First-principles data

vdW-DF-cx gives lanthanum tetraboride (#127) an a-axis lattice constant of 7.295 Å and a length of lattice vector c of 4.167 Å. When it is measured, a = 7.3, c = 4.17 Å (ThB4 type).
rVV10 predicts that K₂Au₂SnS₄ (#2) has an a-axis lattice constant of 7.258 Å, a b of 8.188 Å, a length of lattice vector c of 9.230 Å, an α of 72.08 °, a β angle of 82.87 ° and a lattice angle γ of 69.40 °.
optB88-vdW gives potassium sulfate (#62) an a-axis lattice constant of 7.441 Å, a b of 5.733 Å and a length of lattice vector c of 10.029 Å. Measurements on K2SO4 (Pnma) find a = 7.456, b = 5.776, c = 10.08 Å (diffraction, on the paper's own axes).
r2SCAN meta-GGA gives KInSe₂ (#15) an a-axis lattice constant of 11.543 Å, a b of 11.546 Å, a length of lattice vector c of 15.713 Å and a β angle of 100.56 °.
r²SCAN+D3 predicts that langasite-type STGS has an a-axis lattice constant of 8.271 Å and a length of lattice vector c of 5.066 Å. Measurements on it find a = 8.293, c = 5.078 Å (diffraction).
revPBE gives indium (#139) an a-axis lattice constant of 3.372 Å and a length of lattice vector c of 4.999 Å. In the lab, it shows a = 3.251, c = 4.947 Å (bct, 293 K).
revPBE+D3 predicts that HgIn2Te4 (I-42m) has an a-axis lattice constant of 6.169 Å and a length of lattice vector c of 12.441 Å. As measured, it has a = 6.186, c = 12.37 Å (defect stannite).
optB86b-vdW gives Th₇Rh₃ (#186) an a-axis lattice constant of 9.968 Å and a length of lattice vector c of 6.244 Å. Experiment gives it a = 10.031, c = 6.287 Å (D102).